Formula & Symmetry & experiment & Method & Mean atomic volume [Å3/atom] \\
\hline
monoclinic Nd2CoMnO6 (neodymium cobalt manganese oxide) & C2/c & - & r²SCAN+U & 11.5 \\
tetragonal Cr2Nb3WO12 (chromium niobium tungsten oxide) & I41md & - & r²SCAN+U & 11.2 \\
Cu2WTcO6 & R-3 & - & r²SCAN+U & 10.6 \\
triclinic PmTaBr8 (promethium tantalum bromide) & P-1 & - & r²SCAN & 36.3 \\
trigonal Al4Ge3SiSe4 & P3m1 & - & r²SCAN+rVV10 & 24.0 \\
orthorhombic TiO4S & Pnma & - & r²SCAN+U+rVV10 & 12.1 \\
Al2O3 & C2/m & volume 9.37 Å³/atom (diffraction) & r²SCAN+U & 8.8 \\
MgGa2GeN4 & Cmc21 & - & r²SCAN & 11.5 \\
tetragonal MnAl2Sn intermetallic & P42/mnm & - & r²SCAN & 18.2 \\
orthorhombic FeGa2N3 (iron gallium nitride) & Cmc21 & - & r²SCAN & 11.4 \\
P3N5 & Pnnm & P3N5 (Imm2): volume 9.25 Å³/atom (diffraction) & r²SCAN & 9.5 \\
tetragonal ZnGa2S4 (zinc gallium sulfide) & P-42m & - & PBEsol & 20.2 \\